r²SCAN run on monoclinic MgCoO2 (C2/m) finished: net spin moment = 0.15 μB/atom
r2SCANh run on orthorhombic BeTiN2 (Pnma) finished: theoretical band gap Eg = 1.66 eV
r²SCAN run on monoclinic SrBeGeO4 (Cc) finished: formation energy from the elements = -2.64 eV atom⁻¹
HSEsol run on ZnTe (P6422) finished: theoretical band gap Eg = 1.34 eV; vs observed: ZnTe (F-43m): band gap = 2.26 eV